Ga2O3 [Pbcn], +1% uniaxial strain along [001]
functional: DFT-HSE06
theoretical bandgap: 4.3 eV
measured: unstrained Ga2O3 (C2/m): band gap = 4.9 eV (bulk)

CaPt6B2 [P6/mmm]
functional: DFT-HSE06
electronic density of states near the Fermi level (within about 0.2 eV): 0.228 states/eV per atom

Ta2CN [P-3m1]
functional: DFT-r2SCAN
electronic density of states near the Fermi level (within about 0.2 eV): 0.434 states/eV per atom

MgS [P42/mnm], on the lattice of MgSe
functional: evGW0@r2SCAN
theoretical bandgap: 4.8 eV

Lu4S2TeSeH4 [C2/m]
functional: DD-r2SCANH
theoretical E_g (direct): 2.936 eV

CrGa2S4 [P-3m1], +0.75% (0001) biaxial strain
functional: rVV10
electronic density of states near the Fermi level (within about 0.2 eV): 0.564 states/eV per atom
degree of spin polarisation around E_F: 50.63 %
largest single-site spin moment (m_max): 3.168 Bohr magnetons
E(ε) − E(0): 0.704 meV/atom
half-trace of the in-plane stress tensor (compression negative): 0.710 GPa

CuGeP2 [I-42d]
functional: PET-OMAD-S (machine-learned potential)
remark: without LO-TO splitting
highest-frequency Γ mode without LO–TO splitting: 360 cm⁻¹

HfMgB4 [P6/mmm], superlattice with a 2 + 2 repeat
functional: DFT-HSE06
theoretical bandgap: 0.0 eV

In2O3 [C2/m], +3% uniaxial strain along [100], other dimensions held
functional: PET-OMAD-S (machine-learned potential)
remark: without LO-TO splitting
highest-frequency Γ mode without LO–TO splitting: 578 cm⁻¹
measured: unstrained In2O3 (cubic bixbyite, Ia-3): highest zone-centre phonon = 636.2 cm⁻¹ (single crystal, 10 K, Raman spectroscopy)

CoCu2In2 [P3m1], at 16 GPa
functional: DFT-HSE06
remark: doubtful
V/N: 15 Å3/atom

Al8P7As [P3m1]
functional: PET-OMat-S (machine-learned potential)
formation energy per atom: -0.6 eV/atom

KRbAg2O4 [Amm2]
functional: DFT-r2SCAN
formation energy per atom: -0.8 eV/atom